Calculated properties

crystal; symmetry; system; method; remark; computed energy gap [eV]; expt.
MoCrNb4B4; P4/m, tetragonal; at the lattice parameters of Nb4CrFeB4; PBEsol+SOC; -; 0.00; -
Al3Ga2Sc3P8; Cmm2, orthorhombic; ε_biax = -0.8% in the (001) plane; DFT-LDA; -; 0.68; -
Cu2ZnGeSTe3; Aem2; -; HSE12; -; 0.45; -
AlAuV2; I4/mmm, tetragonal; at the lattice parameters of Ta2AuAl; DFT (PBEsol); -; 0.00; -
Ga2Al4P5As; Cm; +1% biaxial strain in the (001) plane; DFT (PBEsol); -; 1.30; -
CdAs2; Pna21, orthorhombic; -; revPBE0; -; 2.30; CdAs2 (tetragonal, I4122): band gap = 1.0 eV
LaCoGe3; I4mm; +2% biaxial strain in the (001) plane; r2SCAN-L; -; 0.00; unstrained LaCoGe3 (I4mm): band gap = 0 eV (a metal, no gap)
Cd3HfRh8; P3m1; -; DFT-LDA; -; 0.00; -
GaCo2YCa; Imm2, orthorhombic; -; HSE06 hybrid DFT; -; 0.00; -
CrRbCs2F6; Fm-3m, cubic; -; HSE06 hybrid DFT; -; 5.96; -
AlFe2ScO6; P4/mmm, tetragonal; -; DFT (PBEsol); -; 0.00; -
Eu2Cs2PAs; P4mm, tetragonal; at the lattice parameters of Cs2Ca2PAs; HSE06 hybrid DFT; doubtful; 1.34; -
KCaNb2O6; Cmmm; -; SCAN; -; 0.00; -
AlCsTe2; Immm, orthorhombic; at p = 4 GPa; DFT (PBEsol); -; 1.02; -
Pt2LaSrP2; P-3m1, trigonal; ε_biax = -1% in the (0001) plane; HSEsol; -; 0.00; -
TiMo2Al2; P4/mbm; -3.6% biaxial strain in the (110) plane; DFT (PBEsol); -; 0.00; -
Bi2CoLa4; I4/mmm, tetragonal; -; HSE12; -; 0.00; -
Al3P2As; P3m1; at 4 GPa; GW (G₀W₀@LDA); -; 1.78; -
Al3InBP5; R3m, rhombohedral; -; HSE06 hybrid DFT; -; 1.08; -
MgRuO4; I41/amd; -; r2SCAN meta-GGA; -; 0.66; -
PdNSe2F6; Cmmm; -; rev-vdW-DF2; -; 0.00; -
HgSn4SeTe4; I4mm, tetragonal; -; HSE06 hybrid DFT; -; 0.00; -
Ga4BNP4; R3m, rhombohedral; -; r2SCAN meta-GGA; doubtful: the gap is so narrow that the bands may be crossed or inverted; 0.10; -
Al2AgNiRu2; P4mm, tetragonal; at p = 5 GPa; DFT-LDA; -; 0.00; -
Ir2ZnAl; Pm-3m; -; DFT (PBEsol); -; 0.00; -
C2N4O4S3; C2/c, monoclinic; -; r2SCAN+D3(BJ)-ATM; -; 1.95; -
Ga2CoRh4Mg; P4/mmm, tetragonal; +2.4% shear deformation between [001] and [110]; HSE06 hybrid DFT; -; 0.00; -
Pd2ZrO6; P-31m, trigonal; -; r2SCAN0; -; 3.88; -
CeNa2N2; P-3m1, trigonal; -; HSE06 hybrid DFT; -; 2.82; -
NbTe2; Pa-3, cubic; -; rev-vdW-DF2; -; 0.00; NbTe2 (phase not stated): band gap = 0 eV (metallic, no gap)
GaIn5Sb6; C222, orthorhombic; -; Hartree-Fock; -; 5.39; -
SrCu2SiS4; I-42m; -; HSEsol; -; 2.46; SrCu2SiS4 (P3121): band gap = 3.04 eV (powder, 295 K, diffuse reflectance)